Computed values

We ran GGA-PBEsol on YLiS2 (space group R-3m) and found that its electron effective mass is 0.43 mₑ. When Al3PAs2 (space group I-4m2) (cell parameters taken from Al3PSb2) is calculated with r²SCAN, the electron effective mass is 0.10 mₑ. When CdZn3O4 (space group P-43m) (on the lattice of MgZn3O4) is calculated with GGA-PBEsol (remark: doubtful: the gap is so narrow that the bands may be inverted), the electron effective mass is 0.07 mₑ. We ran GGA-PBEsol on ZnBeS2 (space group P3m1) (uniaxial strain ∥ [0001]: +2%) and found that its electron effective mass is 0.49 mₑ. We ran GGA-PBE on B2AsSb (space group R3m) and found that its electron effective mass is 0.30 mₑ. We ran GGA-PBEsol on PbMgSe2 (space group R-3m) and found that its electron effective mass is 0.24 mₑ. As measured, ZnO (phase not stated) at ambient pressure has an electron mass of 0.27 m_e (4 K). When ZnO (space group F-43m) (at 5 GPa) is calculated with GLLB-SC, the electron effective mass is 0.23 mₑ. We ran GGA-PBEsol on rock-salt BaS (under biaxial strain of +0.5% in the (001) plane) (remark: doubtful) and found that its electron effective mass is 0.43 mₑ. We ran LAK on ordered Mg0.5Zn0.5Te (space group R3m) and found that its electron effective mass is 0.15 mₑ. As measured, GaP (F-43m) has an electron mass of 0.25 m_e (n-type, cyclotron mass, B along [100], pulsed-field cyclotron resonance). We ran r²SCAN on zinc-blende GaP (space group F-43m) (+1% biaxial strain in the (001) plane, other dimensions held) and found that its electron effective mass is 0.33 mₑ. As measured, unstrained PbSe (NaCl type, Fm-3m) has an electron mass of 0.3 m_e (300 K, density-of-states). When clausthalite (PbSe) (uniaxial strain ∥ [001]: +1.2%) is calculated with r²SCAN, the electron effective mass is 0.15 mₑ. We ran r2SCAN+rVV10 on ordered In0.5Al0.5N (space group R3m) (under biaxial strain of -3% in the (0001) plane) and found that its electron effective mass is 0.17 mₑ. Experiment gives InGaP2 (alloy, F-43m) an electron mass of 0.092 m_e (film, optically detected cyclotron resonance). When CuAu-ordered InGaP2 (space group P-4m2) (+2% biaxial strain in the (001) plane, other dimensions held) is calculated with DFT-LDA, the electron effective mass is 0.06 mₑ. We ran GGA-PBEsol on ilmenite TiMgO3 (cell parameters taken from MgGeO3) (remark: doubtful) and found that its electron effective mass is 3.28 mₑ. When InBN2 (space group P-4m2) is calculated with DFT-LDA, the electron effective mass is 0.19 mₑ. We ran r²SCAN on HgNa2O2 (space group I4/mmm) and found that its electron effective mass is 0.66 mₑ. We ran GGA-PBEsol on w-BN (space group P63mc) (shear strain of +2.25% between the [11-20] and [0001] directions) and found that its electron effective mass is 0.41 mₑ. When AlScAs2 (space group P-4m2) is calculated with r²SCAN, the electron effective mass is 0.48 mₑ. Experimentally, unstrained GaAs (zincblende, F-43m) has an electron mass of 0.0665 m_e. When zinc-blende GaAs (shear strain of +1.5% between the [110] and [001] directions) is calculated with mBJ+SOC, the electron effective mass is 0.08 mₑ. When Na2O (space group Fm-3m) is calculated with WC, the electron effective mass is 0.32 mₑ. We ran SCAN on KZnSb (space group P-6m2) and found that its electron effective mass is 0.05 mₑ. Experiment gives unstrained InP (F-43m) an electron mass of 0.078 m_e (298 K). We ran GGA-PBE on zinc-blende InP (space group F-43m) (uniaxial strain ∥ [111]: -2.4%) and found that its electron effective mass is 0.04 mₑ. We ran GFN1-xTB (tight binding) on zinc-blende BAs (under biaxial strain of +2.4% in the (001) plane) and found that its electron effective mass is 0.38 mₑ. When CdAs2 (I4122) at ambient pressure is measured, the electron mass is 0.2 m_e. When CdAs2 (space group I4122) (external pressure of 1.5 GPa) is calculated with WC (remark: doubtful: the gap is so narrow that the bands may be inverted), the electron effective mass is 0.20 mₑ.